Computed values

Sr2CN2I2 (space group C2/m, #12) (on the lattice of Ba2CN2I2) was studied in PBE0, where its calculated smallest direct gap equals 5.585 eV. Within HSE06, CuIn2AsSe2 (space group I-4m2, #119) is found to have a calculated smallest direct gap of 0.522 eV. Within SCAN0, normal spinel magnesium aluminium oxide (-1.6% biaxial strain in the (111) plane) is found to have a calculated smallest direct gap of 8.593 eV. RaGa2Br6 (space group R3, #146) was studied in rev-vdW-DF2, where its calculated smallest direct gap equals 3.048 eV. Within r2SCAN+D3(BJ), AlSiO3 (space group P-31m, #162) is found to have a calculated smallest direct gap of 6.299 eV. Within HSE06, LuRhF6 (space group R-3, #148) is found to have a calculated smallest direct gap of 4.538 eV. Within HSE06@PBE, Cs2AgBiBr6 (caesium silver bismuth bromide) (space group Fm-3m, #225) (at 2 GPa) is found to have a calculated smallest direct gap of 3.229 eV. When Cs2AgBiBr6 (Fm-3m) is measured, the smallest direct gap is 2.5 eV (film, optical absorption). chalcopyrite-type zinc silicon diphosphide was studied in SOGGA11, where its calculated smallest direct gap equals 0.810 eV. Experiment gives ZnSiP2 (I-42d) a smallest direct gap of 2.96 eV (chalcopyrite, 298 K, at Gamma).